{"compound": "ordered Ba0.5Ca0.5ThO3", "space_group": "Pmc21", "method": "r2SCANh", "calculated energy band gap [eV]": 5.5}
{"compound": "ordered Mg1.5Zn1.5N2", "space_group": "I213", "method": "DD-RSH-CAM with spin-orbit coupling", "calculated energy band gap [eV]": 2.2}
{"compound": "Ba3AsAt3", "space_group": "I4132", "method": "HSE06", "calculated energy band gap [eV]": 2.2}
{"compound": "Ti2GeO6", "space_group": "C2", "method": "HSE06", "calculated energy band gap [eV]": 5.6}
{"compound": "ThTi2Si2C", "space_group": "P4/mmm", "method": "r2SCAN", "calculated energy band gap [eV]": 0.0}
{"compound": "Rb5Nb4VO15", "space_group": "Pm", "method": "r2SCAN+rVV10", "calculated energy band gap [eV]": 2.1}
{"compound": "KPdCrF6", "space_group": "R-3m", "method": "r2SCAN+U", "calculated energy band gap [eV]": 2.3}
{"compound": "Fe2GeO5", "space_group": "I41/amd", "method": "PBE+U", "calculated energy band gap [eV]": 1.2}
{"compound": "La6Si3Te14", "space_group": "P3", "method": "HSE06", "calculated energy band gap [eV]": 1.4}
{"compound": "perovskite lanthanum lutetium oxide", "method": "PBE", "calculated energy band gap [eV]": 4.2, "experiment": "optical gap = 5.6 eV (at an unstated temperature, on a single crystal)"}
{"compound": "K2AgCuCl6", "space_group": "P21/c", "method": "HSE06", "calculated energy band gap [eV]": 0.0}
{"compound": "YFe6Sn4Ge2", "space_group": "P6/mmm", "method": "r2SCAN", "calculated energy band gap [eV]": 0.0}
{"compound": "BiCdS2Br", "space_group": "C2/m", "method": "HSE06", "calculated energy band gap [eV]": 2.6}
{"compound": "TlCuTe", "space_group": "Pnma", "method": "HSE06", "calculated energy band gap [eV]": 0.6}
{"compound": "KInBr2", "space_group": "Pnma", "method": "DD-RSH-CAM with spin-orbit coupling", "calculated energy band gap [eV]": 3.8}
{"compound": "Ra2SiO4", "space_group": "P-3m1", "method": "HSE06", "calculated energy band gap [eV]": 4.8}
{"compound": "NbIn7S2", "space_group": "P-6m2", "method": "r2SCAN", "calculated energy band gap [eV]": 0.0}
{"compound": "KHoS2", "space_group": "R-3m", "method": "r2SCAN+rVV10", "remark": "4f levels left out", "calculated energy band gap [eV]": 2.7}
{"compound": "Ti5Cl4", "space_group": "P3m1", "method": "r2SCAN+D4", "calculated energy band gap [eV]": 0.0}
{"compound": "K2Te3", "space_group": "Cmc21", "method": "HSE06", "calculated energy band gap [eV]": 1.1}
{"compound": "YCuS2", "space_group": "P212121", "method": "HSE06", "calculated energy band gap [eV]": 2.1}
{"compound": "AcPaO4", "space_group": "R-3m", "method": "HSE06", "calculated energy band gap [eV]": 4.8}
{"compound": "Ba2Lu2S5", "space_group": "Cmcm", "method": "r2SCAN+rVV10", "calculated energy band gap [eV]": 1.7}
{"compound": "CoMn2ReO6", "space_group": "P21/c", "method": "r2SCAN+U", "calculated energy band gap [eV]": 0.2}